DFT results

Q: What does DFT (PBE) give for GaAlN2 (Cm) (-1% biaxial strain in the (010) plane)?
A: The lattice constant a is 11.54 Å, the lattice constant b is 3.193 Å, the lattice constant c is 5.435 Å, the density is 4.691 g/cm³, the mean distance to the nearest neighbour is 1.910 Å and the shortest distance from Ga to its first shell of neighbours is 1.948 Å.

Q: What does DFT (PBEsol) give for famatinite-type Cu3AsSe4 (-0.75% uniaxial deformation along [001])?
A: The lattice constant a is 5.556 Å, the lattice constant c is 10.90 Å, the density is 5.741 g/cm³, the mean distance to the nearest neighbour is 2.375 Å, the shortest distance from Se to its first shell of neighbours is 2.358 Å and the longest distance from Se to its first shell of neighbours is 2.470 Å.
As measured, unstrained Cu3AsSe4 (I-42m) has a = 5.57, c = 10.957 Å (298 K) and a density of 5.61 g/cm³.

Task: estimate the DFT (PBE) result for O4 Ti1 V1 (P21/c) (-0.8% uniaxial deformation along [100]).
Answer: lattice constant a 5.413 Å, lattice constant b 4.637 Å, lattice constant c 5.441 Å, density 4.370 g/cm³, mean distance to the nearest neighbour 1.924 Å and shortest distance from O to its first shell of neighbours 1.912 Å

Task: estimate the DFT (PBEsol) result for Hg1 S3 Se1 Zn3 (P3m1) (+2% uniaxial deformation along [1-100]).
Answer: lattice constant a 3.960 Å, lattice constant c 12.92 Å, density 5.492 g/cm³, mean distance to the nearest neighbour 2.366 Å, shortest distance from S to its first shell of neighbours 2.313 Å and longest distance from S to its first shell of neighbours 2.516 Å

Task: estimate the r2SCAN meta-GGA result for Ge4 Ni1 Ru1 (R-3m).
Answer: lattice constant a 4.063 Å, lattice constant c 20.20 Å, density 7.768 g/cm³, mean distance to the nearest neighbour 2.472 Å, shortest distance from Ni to its first shell of neighbours 2.449 Å and longest distance from Ni to its first shell of neighbours 2.484 Å

Task: estimate the DFT (PBE) result for Br1 Cl1 Cs1 Li1 (R3m) (at a pressure of 1.5 GPa).
Answer: lattice constant a 4.178 Å, lattice constant c 22.76 Å, density 3.694 g/cm³, mean distance to the nearest neighbour 2.916 Å, shortest distance from Br to its first shell of neighbours 2.788 Å and longest distance from Br to its first shell of neighbours 2.788 Å

Task: estimate the r2SCAN meta-GGA result for Sc4InN5 (Immm) (-1.2% uniaxial strain along [001]).
Answer: lattice constant a 3.223 Å, lattice constant b 4.560 Å, lattice constant c 15.84 Å, density 5.204 g/cm³, mean distance to the nearest neighbour 2.235 Å and shortest distance from N to its first shell of neighbours 2.210 Å

Q: What does DFT (PBE) give for Mo1 Nb1 W2 (Pmmm) (biaxial ε∥ = -1%, (001) plane)?
A: The lattice constant a is 3.170 Å, the lattice constant b is 4.470 Å, the lattice constant c is 4.593 Å, the density is 14.20 g/cm³, the mean distance to the nearest neighbour is 2.740 Å and the shortest distance from Nb to its first shell of neighbours is 2.740 Å.

Q: What does rev-vdW-DF2 give for B1 N1 (P-6m2)?
A: The lattice constant a is 2.511 Å, the lattice constant c is 6.477 Å, the density is 2.331 g/cm³ and the mean distance to the nearest neighbour is 1.449 Å.
In the lab, it shows a = 2.504, c = 6.661 Å (α, hexagonal). In the lab, B1 N1 (phase not stated) shows a density of 2.27 g/cm³ (theoretical full density, non-cubic form).

Q: What does DFT (PBEsol) give for Fe3 Mn1 (Pmm2) (biaxial ε∥ = +0.8%, (010) plane)?
A: The lattice constant a is 2.457 Å, the lattice constant b is 3.842 Å, the lattice constant c is 4.251 Å, the density is 9.203 g/cm³, the mean distance to the nearest neighbour is 2.385 Å and the shortest distance from Mn to its first shell of neighbours is 2.386 Å.

Task: estimate the DFT (PBEsol) result for O3 Pb2 (P21/c) (+1.2% uniaxial deformation along [100]).
Answer: lattice constant a 7.648 Å, lattice constant b 5.633 Å, lattice constant c 7.788 Å, density 9.946 g/cm³, mean distance to the nearest neighbour 2.185 Å and shortest distance from O to its first shell of neighbours 2.121 Å
As measured, unstrained O3 Pb2 (P21/c) has a density of 10.05 g/cm³ (298 K).

Q: What does DFT (PBEsol) give for In4 P1 Sb3 (Pmm2)?
A: The lattice constant a is 4.493 Å, the lattice constant b is 9.007 Å, the lattice constant c is 6.347 Å, the density is 5.531 g/cm³ and the mean distance to the nearest neighbour is 2.690 Å.

Task: estimate the r2SCAN meta-GGA result for 51R-SiC.
Answer: lattice constant a 3.078 Å, lattice constant c 128.4 Å, density 3.222 g/cm³, mean distance to the nearest neighbour 1.885 Å and shortest distance from Si to another atom 1.884 Å
In experiments on it, a = 3.08, c = 129 Å (51R) and the density is 3.218 g/cm³ (51R, 300 K).

Q: What does DFT (PBE) give for Cd1 Cl1 Cs1 I2 (Pmmm) (biaxial ε∥ = +0.5%, (010) plane)?
A: The lattice constant a is 4.509 Å, the lattice constant b is 5.258 Å, the lattice constant c is 8.300 Å, the density is 4.511 g/cm³, the mean distance to the nearest neighbour is 3.086 Å and the shortest distance from Cs to its first shell of neighbours is 4.033 Å.

Q: What does DFT (PBE) give for Al1 As1 In2 P2 (P3m1) (biaxial ε∥ = +1.5%, (0001) plane)?
A: The lattice constant a is 4.224 Å, the lattice constant c is 10.10 Å, the density is 4.188 g/cm³, the mean distance to the nearest neighbour is 2.506 Å, the shortest distance from P to its first shell of neighbours is 2.375 Å and the longest distance from P to its first shell of neighbours is 2.586 Å.

Q: What does r2SCAN meta-GGA give for skutterudite IrSb3 (-1.6% uniaxial deformation along [111])?
A: The lattice constant a is 9.305 Å, the density is 9.194 g/cm³, the mean distance to the nearest neighbour is 2.624 Å, the shortest distance from Ir to its first shell of neighbours is 2.620 Å, the longest distance from Ir to its first shell of neighbours is 2.635 Å and the mean transverse strain is 0.435 %.
Experiment gives unstrained IrSb3 (skutterudite, Im-3) a = 9.251 Å and a density of 9.35 g/cm³.

Task: estimate the DFT (PBEsol) result for Li2 Nb1 O7 Sr1 Ta1 (I4mm).
Answer: lattice constant a 3.947 Å, lattice constant c 18.08 Å, density 5.745 g/cm³, mean distance to the nearest neighbour 2.028 Å, shortest distance from Li to its first shell of neighbours 2.049 Å and longest distance from Li to its first shell of neighbours 2.054 Å

Task: estimate the PBE+D3(BJ) result for Ga1 In3 S2 Se2 (P3m1) (biaxial ε∥ = +1.5%, (0001) plane).
Answer: lattice constant a 3.932 Å, lattice constant c 16.12 Å, density 4.893 g/cm³, mean distance to the nearest neighbour 2.566 Å, shortest distance from Ga to its first shell of neighbours 2.458 Å and longest distance from Ga to its first shell of neighbours 2.621 Å

Task: estimate the rVV10 result for Pb2SSe (Amm2).
Answer: lattice constant a 4.440 Å, lattice constant b 4.266 Å, lattice constant c 12.01 Å, density 7.669 g/cm³ and mean distance to the nearest neighbour 2.811 Å

Task: estimate the DFT (PBEsol) result for Mg4CdZnO6 (P2/m) (at 12 GPa).
Answer: lattice constant a 5.169 Å, lattice constant b 2.976 Å, lattice constant c 7.354 Å, density 5.446 g/cm³, mean distance to the nearest neighbour 2.071 Å and shortest distance from Zn to its first shell of neighbours 2.140 Å

Task: estimate the r2SCAN meta-GGA result for Al2 Ni1 (P-3m1) (biaxial ε∥ = +1.5%, (0001) plane).
Answer: lattice constant a 2.811 Å, lattice constant c 6.024 Å, density 4.537 g/cm³, mean distance to the nearest neighbour 2.461 Å, shortest distance from Al to its first shell of neighbours 2.461 Å and longest distance from Al to its first shell of neighbours 2.461 Å

Q: What does DFT (PBE) give for F4 Mg1 Zn1 (I41/amd)?
A: The lattice constant a is 5.037 Å, the lattice constant c is 10.07 Å, the density is 4.306 g/cm³ and the mean distance to the nearest neighbour is 2.172 Å.

Q: What does DFT (PBEsol) give for La2 Pb1 S6 Sn1 (P21/c) (-2.4% uniaxial deformation along [100])?
A: The lattice constant a is 9.534 Å, the lattice constant b is 6.738 Å, the lattice constant c is 7.551 Å, the density is 5.451 g/cm³, the mean distance to the nearest neighbour is 2.653 Å and the shortest distance from Sn to its first shell of neighbours is 2.481 Å.

Task: estimate the DFT (PBEsol) result for B2 NiAl (Pm-3m) (+0.8% biaxial strain in the (111) plane).
Answer: lattice constant a 2.874 Å, density 5.992 g/cm³, mean distance to the nearest neighbour 2.470 Å, shortest distance from Al to its first shell of neighbours 2.470 Å, longest distance from Al to its first shell of neighbours 2.496 Å and strain normal to the (111) plane -0.392 %
Experimentally, unstrained NiAl (Pm-3m) has a = 2.88 Å and a density of 5.86 g/cm³.

Task: estimate the DFT (PBEsol) result for La1 Na1 O6 Ti2 (I-42m).
Answer: lattice constant a 5.405 Å, lattice constant c 7.797 Å, density 5.156 g/cm³, mean distance to the nearest neighbour 2.055 Å, shortest distance from La to its first shell of neighbours 2.461 Å and longest distance from La to its first shell of neighbours 2.702 Å

Task: estimate the r2SCAN meta-GGA result for As1 In8 P7 (Cm) (biaxial ε∥ = -1%, (010) plane).
Answer: lattice constant a 14.38 Å, lattice constant b 8.446 Å, lattice constant c 7.189 Å, density 4.884 g/cm³, mean distance to the nearest neighbour 2.546 Å and shortest distance from P to its first shell of neighbours 2.537 Å

Q: What does DFT-LDA give for CsCeO2 (P4/mmm)?
A: The lattice constant a is 4.379 Å, the lattice constant c is 4.433 Å, the density is 5.960 g/cm³, the mean distance to the nearest neighbour is 2.421 Å, the shortest distance from Ce to its first shell of neighbours is 2.189 Å and the longest distance from Ce to its first shell of neighbours is 2.189 Å.

Task: estimate the DFT (PBE) result for ZnTiIr2 (Fm-3m).
Answer: lattice constant a 6.127 Å, density 14.37 g/cm³, mean distance to the nearest neighbour 2.653 Å, shortest distance from Ti to its first shell of neighbours 2.653 Å and longest distance from Ti to its first shell of neighbours 2.653 Å

Q: What does DFT (PBE) give for Sn3Ge5 (P3m1) (at 2 GPa)?
A: The lattice constant a is 4.231 Å, the lattice constant c is 14.12 Å, the density is 5.457 g/cm³, the mean distance to the nearest neighbour is 2.567 Å, the shortest distance from Ge to its first shell of neighbours is 2.474 Å and the longest distance from Ge to its first shell of neighbours is 2.662 Å.

Q: What does rVV10 give for S1 Se3 Ta1 W1 (P3m1)?
A: The lattice constant a is 3.395 Å, the lattice constant c is 12.80 Å, the density is 8.241 g/cm³, the mean distance to the nearest neighbour is 2.561 Å, the shortest distance from Ta to its first shell of neighbours is 2.609 Å and the longest distance from Ta to its first shell of neighbours is 2.614 Å.

Task: estimate the DFT (PBEsol) result for PtSi2C2Sn (P3m1).
Answer: lattice constant a 3.094 Å, lattice constant c 9.780 Å, density 8.070 g/cm³ and mean distance to the nearest neighbour 2.022 Å

Q: What does DFT (PBE) give for Ho2Co7B3 (P6/mmm)?
A: The lattice constant a is 5.004 Å and the lattice constant c is 12.74 Å.
Experiment gives Ho2Co7B3 (P6/mmm) a = 5.033 Å (298 K).